Simulation summary

According to DFT-LDA, a sheet of CdPSe3 (+4% biaxial strain in its plane) has a calculated smallest direct gap of 1.245 eV. At the PBEsol+SOC level, WSnSe4 in Pmn21 shows a density of states within about 0.4 eV of the Fermi level of 0.429 states/eV per atom. At the DFT-LDA level, WReO6 in P4/mmm shows a density of 7.222 g/cm³. According to HSE03, a nanosheet of WMoO6 (under an in-plane biaxial strain of +1.5%) has a calculated smallest direct gap of 3.406 eV. According to DFT (PBEsol), MgAg2SiS4 in I-4 (+1.5% (001) biaxial strain) has a lattice constant a of 5.690 Å, a lattice constant c of 10.48 Å, a density of 3.877 g/cm³, a mean distance to the nearest neighbour of 2.277 Å, a shortest distance from Mg to its first shell of neighbours of 2.442 Å and a longest distance from Mg to its first shell of neighbours of 2.442 Å. At the MS2 level, HfTaSnS6 in P3m1 (at 4 GPa) shows a density of states within about 0.2 eV of the Fermi level of 0.240 states/eV per atom. According to HSE06+D3(BJ), SbP4TaO10 in Pc (-1.5% equibiaxial strain in (010), other strain components zero) has a calculated band gap of 2.65 eV. According to DFT (PBEsol), defect chalcopyrite cadmium gallium selenide (+2% (110) biaxial strain) has a volume of 26.0 Å³/atom. In the lab, unstrained CdGa2Se4 (I-4) shows a volume of 25.28 Å³/atom (diffraction). At the DFT (PBEsol) level, CdSnPAs in R3m ([0001] axis strained uniaxially by -1.6%) shows a density of states within about 0.2 eV of the Fermi level of 0.228 states/eV per atom, a mean Fermi velocity of 3.703 10⁵ m/s, an energy relative to the unstrained cell of 1.639 meV/atom and a uniaxial stress, positive in tension of -1.167 GPa. At the MACE-MPA-0 (machine-learned potential) level, FeCo7 in Cmm2 ([010] axis strained uniaxially by +1%) shows a volume of 11.1 Å³/atom. According to PET-OMat-S+D3(BJ) (machine-learned potential), anatase TiO2 in I41/amd (-2% uniaxial strain along [110]) has a lowest optical phonon at the zone centre (negative if imaginary) of 118.1 cm⁻¹. According to DFT (PBEsol), Ti3Ir3GeSi2 in P-6 (-2% (0001) biaxial strain) has a strain normal to the (0001) plane of 1.788 %.